How well do first-principles methods describe Ni(C2H8N2)(C2O4) (C2/m)?

Volume
- calculated, rVV10: 8.487 Å³/atom
- calculated, r2SCAN+rVV10: 8.24 Å³/atom
- measured: 8.53 Å³/atom (293 K, diffraction)